DFT results

| Formula | Space group | Case | Theory | Volume [Å³/atom] | observed |
|---|---|---|---|---|---|
| C6H8N8O8 | C2/m | under 3 GPa pressure | HSE06+D3(BJ) | 8.6 | C6H8N8O8 (C2/m) at ambient pressure: volume = 9.69 Å³/atom (294 K, diffraction) |